DFT results

OFR2 gives SrAg2SiSSe3 [P1, triclinic] a calculated direct gap Eg,dir of 0.754 eV. DFT-LDA predicts that Ti3AlB [Pm-3m] has an average DOS within approximately ±0.2 eV of the Fermi level of 0.617 states/eV per atom. r2SCAN meta-GGA predicts that Ba2Ta2O7 [Imma] (on the lattice of Ba2Bi2O7) has a calculated VBM–CBM gap of 3.24 eV. r2SCAN meta-GGA predicts that β-tin (biaxially strained by -1% in the (110) plane) has a cell volume per atom of 27.2 Å³/atom. Experiment gives unstrained Sn (I41/amd) a volume of 27.05 Å³/atom (diffraction). MACE-MPA-0 (machine-learned potential) predicts that CsCuSe [Cmcm] has a cell volume per atom of 44.2 Å³/atom. HSE06 hybrid DFT gives ScAuAg [I4mm, tetragonal] (ε = +2% along [110], all other strain components zero) a lowest zone-centre optic mode frequency (negative when imaginary) of 97.77 cm⁻¹. mBJ predicts that Pb3O4 [Pbam] has a calculated direct gap Eg,dir of 2.325 eV. LAK predicts that ZrTiBSe [P-6m2] (on the lattice of ZrTiCSe) has an average DOS within approximately ±0.2 eV of the Fermi level of 0.447 states/eV per atom. DFT-LDA predicts that CrAu5 [Cmmm, orthorhombic] (under biaxial strain of -2.25% in the (001) plane, other dimensions fixed) has a magnetization M of 0.00 Bohr magnetons per atom. GGA-PBEsol predicts that C15 NbCr2 [Fd-3m] (+1.5% biaxial strain in the (001) plane) has an average DOS within approximately ±0.2 eV of the Fermi level of 1.133 states/eV per atom, a strain-induced change in total energy of 4.615 meV/atom and an average in-plane stress (σxx + σyy)/2 (tensile > 0) of 3.517 GPa. r2SCAN meta-GGA predicts that Li2BaGeSe2S2 [Fmm2, orthorhombic] has a formation energy from the elements of -1.40 eV per atom. GGA-PBEsol gives CaAg2Te2 [P-3m1, trigonal] (remark: without LO-TO splitting) a highest Γ-point phonon frequency of 175 cm⁻¹.